When PtPdTeSe3 in Pc, no. 7 is calculated with rev-vdW-DF2 (remark: doubtful: it includes the strain energy of another functional's geometry), the E_form is -0.15 eV/atom. We ran LDA on a (0001)-oriented Au3Sn3Bi surface in R-3, no. 148 (t_film = 12.1 Å) (remark: doubtful: it includes the strain energy of another functional's geometry) and found that its surface energy γ is 0.55 J/m². When the (100) surface of Sr3Al2SnGe in Imm2 (10.8 Å film) is calculated with r2SCAN, the surface energy γ is 0.92 J/m². When a (001)-oriented LaCuIn2 surface in Cmcm, no. 63 (t_film = 10.9 Å) is calculated with r2SCAN+SOC, the D(E) averaged from about 0.2 eV below to about 0.2 eV above EF is 0.607 states/eV per atom. When L10 CoPt is calculated with r2SCAN, the D(E) averaged from about 0.4 eV below to about 0.4 eV above EF is 0.836 states/eV per atom, the spin polarization P close to the Fermi level is -63.23 % and the maximum site-projected spin moment is 2.113 μB. Experiment gives it an ordered moment of 1.7 μB (for Co, on a powder). When Re substituting for Ti in NiAs-type TiSe in P63/mmc (1 in 18) is calculated with rev-vdW-DF2, the D(E) averaged from about 0.4 eV below to about 0.4 eV above EF is 0.749 states/eV per atom. When Cu_Sn in chalcopyrite CdSnAs2 (1 in every 8 substituted) is calculated with mBEEF (remark: doubtful: it includes the strain energy of another functional's geometry), the substitutional energy is 1.95 eV. When Ru_Ga (site 1 of 2) in In3Ga2Al3P8 in Cm, no. 8 (1 in every 4 substituted) is calculated with HSE06 (remark: doubtful: a missing or small moment may come from starting with too little spin, or none), the computed maximum bandgap in the neighbourhood of the Fermi energy is 0.348 eV, the computed occupied-unoccupied gap is 0.000 eV, the total magnetic moment per cell is 0.000 μB and the maximum site-projected spin moment is 0.000 μB.